Computed values

hexagonal diamond Si / GW (G₀W₀@PBE) / theoretical lowest direct bandgap: 1.573 eV [lab value: Si (phase not stated): smallest direct gap 3.4 eV (4 K)]
WSSe in P3m1, +1.6% biaxial strain in the (0001) plane / WC / theoretical lowest direct bandgap: 1.074 eV [lab value: WSSe (alloy, P63/mmc): optical gap 1.77 eV (1 layer, micro-photoluminescence peak)]
rhombohedral GaSc<sub>3</sub>O<sub>6</sub> in R-3, #148, P = 6 GPa / PBE / theoretical lowest direct bandgap: 4.434 eV
Pb2TeO5 in C2/m / PBE0@PBE / theoretical lowest direct bandgap: 3.715 eV
Pb2HfZrO6 in P4/mmm / HSE06 / theoretical lowest direct bandgap: 3.508 eV
monoclinic ordered Cd<sub>0.75</sub>Zn<sub>0.25</sub>Te<sub>0.5</sub>Se<sub>0.5</sub> in Pm, #6, (001)-plane biaxial strain: -0.75% / HSE06 / theoretical lowest direct bandgap: 1.376 eV
ZrTi3O8 in P-4m2 / GW (G₀W₀@PBE) / theoretical lowest direct bandgap: 3.825 eV
rhombohedral ordered In<sub>0.5</sub>Ga<sub>0.5</sub>AlO<sub>3</sub> in R3, #146 / GW (G₀W₀@PBE) / theoretical lowest direct bandgap: 5.371 eV
TiSiN2O in Cc, +1% uniaxial strain along [001] / HSEsol / theoretical lowest direct bandgap: 3.751 eV
C-type Y<sub>2</sub>O<sub>3</sub> / r2SCAN+rVV10 / theoretical lowest direct bandgap: 4.697 eV [lab value: band gap 5.6 eV (approximate)]
monoclinic ordered Ga<sub>0.5</sub>Al<sub>0.5</sub>Sb in Pm, #6, +0.8% axial strain in the [010] direction / PBEsol / theoretical lowest direct bandgap: 0.333 eV
trigonal InAl<sub>2</sub>Sb<sub>3</sub> in P3m1, #156 / B3PW91 / theoretical lowest direct bandgap: 1.784 eV
orthorhombic ordered W<sub>0.5</sub>Mo<sub>0.5</sub>O<sub>3</sub> in Pmma, #51, shear strain of +3.6% between the [100] and [001] directions / HSE06@PBE / theoretical lowest direct bandgap: 1.768 eV
HfSnS2Se2 in P2/m / LAK (remark: doubtful: the gap is so narrow that the bands may be crossed or inverted) / theoretical lowest direct bandgap: 1.189 eV
cubic AgAl<sub>5</sub>Se<sub>8</sub> in F-43m, #216, (001)-plane biaxial strain: -3% / HSE06@PBE / theoretical lowest direct bandgap: 1.786 eV
monoclinic Pb<sub>2</sub>ZrGeN<sub>4</sub> in Cm, #8, (100)-plane biaxial strain: -3% / HSE06@PBE / theoretical lowest direct bandgap: 2.806 eV